First-principles data

Formula; Space group; Case; Functional; Result; experiment
monoclinic MnFeCo2; P2/m; +3% [100] uniaxial strain; GGA-PBE; "Fermi-surface average of v_F 2.738 10⁵ m/s; near-E_F spin polarization -8.94 %; maximum local spin moment 2.740 μB; E_strain 7.477 meV per atom; uniaxial stress (tension positive) 6.544 GPa"; -
Na2SrGeS4; I-42m; -; GGA-PBEsol; cell volume per atom 23.6 Å³/atom; Na2SrGeS4 (R3c): volume = 23.15 Å³/atom (296 K, diffraction)